compound, symmetry, system, functional, remark, result, observed
half-Heusler HfNiSn, -, at a pressure of 4 GPa, PET-OMAD-S (machine-learned potential), -, volume per atom 17.8 Å³/atom, HfNiSn (F-43m) at ambient pressure: volume = 18.77 Å³/atom (diffraction)
ZrIr3, P63/mmc, -, PBEsol, -, heat of formation -0.67 eV atom⁻¹, -
Li2O, "Fm-3m, cubic", -, PBEsol, -, volume per atom 8.0 Å³/atom, volume = 8.22 Å³/atom (diffraction)
Al2PAs, "P-4m2, tetragonal", -, PBEsol, without LO-TO splitting, maximum zone-center phonon frequency (no LO-TO splitting) 437 cm^-1, -
Ruddlesden-Popper Sr2TiO4, -, (001)-plane biaxial strain: -1%, PBEsol, -, (001) out-of-plane strain 0.682 %, -
GaAlSb2, P-4m2, +1.5% biaxial strain in the (001) plane, PBE0, doubtful, computed energy band gap 1.47 eV, -
antiperovskite Sc3BPb, -, -, optB88-vdW, -, volume per atom 20.4 Å³/atom, volume = 19.75 Å³/atom (diffraction)
TaNbMo2, "Fm-3m, cubic", -, PBEsol, -, density of states within about 0.2 eV of the Fermi energy 0.612 states/eV per atom; mean carrier speed at the Fermi energy 7.670 10⁵ m/s; G_VRH 87.57 GPa; Young's modulus (Voigt–Reuss–Hill average) 234.3 GPa; stiffness matrix element C11 411.4 GPa; stiffness matrix element C12 155.8 GPa, -
Ti2CGe MAX phase, -, -, PET-MAD-S 1.6 (machine-learned potential), -, volume per atom 13.3 Å³/atom, -
antifluorite K2Te, -, +1% strain applied along the [001] axis, SCAN, -, electron band mass 0.31 m_0, -
rock-salt RbBr, "Fm-3m, cubic", at a pressure of 3 GPa, PBEsol, -, lattice parameter along the a axis 6.520 Å; mass density 3.963 g/cc; mean nearest-neighbour distance 3.260 Å; minimum distance from Br to its nearest neighbors 3.260 Å; maximum distance from Br to its first-shell neighbors 3.260 Å; relative volume change -13.67 %, "RbBr (Fm-3m) at ambient pressure: a = 6.85 Å; RbBr (NaCl structure, Fm-3m) at ambient pressure: density = 3.349 g/cm³ (298 K, X-ray density, X-ray diffraction)"
hcp La, "P63/mmc, hexagonal", -, PET-OMat-S (machine-learned potential), -, frequency of the lowest Γ-point optical mode (negative values denote imaginary frequencies) 14.02 cm^-1, -
Sn2O, "P-3m1, trigonal", -, r²SCAN, -, volume per atom 19.7 Å³/atom, -
Al2PN, "P-4m2, tetragonal", -, r²SCAN+rVV10, -, heat of formation -0.91 eV atom⁻¹, -
Hf2CN, P4/mmm, -, PBEsol, -, density of states within about 0.4 eV of the Fermi energy 0.213 states/eV per atom; G_VRH 207.6 GPa; Young's modulus (Voigt–Reuss–Hill average) 497.1 GPa; frequency of the highest optical mode at Γ in the computed cell 585.7 cm^-1; mixing energy relative to HfC and HfN in the Fm-3m structure -64.49 meV/atom; Voigt-Reuss-Hill Poisson ratio ν_VRH 0.197, -
Li3Sb, "Fm-3m, cubic", -, HSE06@PBE, -, computed smallest valence-to-conduction band gap at the same k-point 3.042 eV, "Li3Sb (Fm-3m): smallest direct gap = 3.1 eV (film, optical)"